Calculated properties

With r2SCAN+rVV10, we obtain for Hf2S5 in P21/m a ΔH$_f$ of -1.56 eV per atom.

With r2SCAN+rVV10, we obtain for SnMo2O5 in P21/c a ΔH$_f$ of -1.97 eV per atom.

With r2SCAN meta-GGA, we obtain for LiLaV$_2$O$_6$ in Cmmm a ΔH$_f$ of -2.90 eV per atom.

With DFT (PBEsol), we obtain for CuMg$_4$Mo$_6$N$_{12}$ in P312 a ΔH$_f$ of -0.75 eV per atom.

With r2SCAN+U, we obtain for RbAgFeF6 in Pnma a ΔH$_f$ of -2.31 eV per atom.

Calculations on PdGaS$_3$ in Pbam with r2SCAN+rVV10 yield a ΔH$_f$ of -0.53 eV per atom.

Calculations on LaMgTiN3 in I4mm with r2SCAN meta-GGA yield a ΔH$_f$ of -1.43 eV per atom.

Calculations on LaCo3Ga2 in P6/mmm with r2SCAN meta-GGA yield a ΔH$_f$ of -0.23 eV per atom.

With r2SCAN+rVV10, we obtain for SiAs$_2$Se$_7$ in P1 a ΔH$_f$ of -0.18 eV per atom.

With r2SCAN+rVV10, we obtain for Ag$_4$Hg$_3$Sn$_2$Se$_9$ in P1 a ΔH$_f$ of -0.25 eV per atom.

Calculations on MgMn$_2$Rh$_2$P$_4$ in Cmcm with r2SCAN+rVV10 yield a ΔH$_f$ of -0.63 eV per atom.

Calculations on CuWF$_8$ in P-1 with r2SCAN+rVV10 yield a ΔH$_f$ of -2.58 eV per atom.

With r2SCAN meta-GGA, we obtain for Y$_2$Mn$_2$Ni in Cmce a ΔH$_f$ of -0.09 eV per atom.

With r2SCAN+U, we obtain for Li$_5$Fe$_7$O$_3$F$_{13}$ in P1 a ΔH$_f$ of -2.47 eV per atom.

Calculations on Hf2Si3 in Pmmn (no spin) with r2SCAN+rVV10 yield a ΔH$_f$ of -0.70 eV per atom.

With r2SCAN+rVV10, we obtain for CoTi$_2$Te$_5$ in P-3m1 a ΔH$_f$ of -0.61 eV per atom.

With HSEsol, we obtain for Cs$_2$Ag(BF$_4$)F$_2$ in P4/nbm a ΔH$_f$ of -2.67 eV per atom.

With r2SCAN meta-GGA, we obtain for Pb$_2$TiTcO$_6$ in C2/m a ΔH$_f$ of -2.01 eV per atom.

With r2SCAN meta-GGA, we obtain for Rh2MnAl in P4/mmm a ΔH$_f$ of -0.83 eV per atom.

Calculations on Ba$_3$ZnTiN$_4$ in Pnna (no spin) with r2SCAN meta-GGA yield a ΔH$_f$ of -1.01 eV per atom.

Calculations on MnWO4 (manganese tungstate) in I4_1md with r2SCAN+U yield a ΔH$_f$ of -2.16 eV per atom. Experimentally, MnWO4 (P2/c) has a formation enthalpy of -1305 kJ/mol (powder, 298.15 K).

With r2SCAN meta-GGA, we obtain for NaNO$_3$ (sodium nitrate) in P4$_3$32 a ΔH$_f$ of -0.95 eV per atom. In experiments on NaNO3 (soda niter, R-3c), the formation enthalpy is -111.54 kcal/mol, or -0.96737 eV/atom (298 K).

Calculations on LuYRh8B8 in P-4m2 with r2SCAN meta-GGA yield a ΔH$_f$ of -0.63 eV per atom.

Calculations on MgZrSe3 in P21/m with r2SCAN+rVV10 yield a ΔH$_f$ of -1.52 eV per atom.